First-principles data

formula & space group & case & experiment & method & average volume per atom [Å³/atom] \\
\hline
Ru2Pt & Immm & - & - & PET-OMat-S (machine-learned potential) & 14.4 \\
Cr4MnFeB4 & P4/m & -0.75% uniaxial strain along [001] & - & GGA-PBEsol & 8.5 \\
Ga$_5$AlAs$_6$ & R3 & - & - & GGA-PBEsol & 22.7 \\
InGaO$_3$ II & - & 3 GPa & InGaO3 (P63/mmc) at ambient pressure: volume = 11.42 Å³/atom (diffraction) & GGA-PBEsol & 11.4 \\
PbZn$_4$Se$_5$ & R3m & - & - & GGA-PBE & 26.9 \\
GeSnO$_3$ & Amm2 & - & - & GGA-PBE & 13.9 \\
Ga$_2$Al$_4$AsPSb$_4$ & P3m1 & (0001) biaxial strain, ε = -1.6% & - & GGA-PBE & 26.7 \\
Ce$_3$Hg & I4/mmm & - & - & GGA-PBEsol & 24.8 \\
Au2Pb & Fd-3m & - & volume = 20.75 Å³/atom (diffraction) & SCAN & 21.1 \\
Sc$_2$Ti$_2$O$_7$ & C2/m & - & - & GGA-PBEsol & 13.0 \\
ZnCdCuO$_3$ & P4mm & - & - & r²SCAN+rVV10 & 12.5 \\
MoSTe & R3m & - & - & PBE+D3(BJ) & 20.4 \\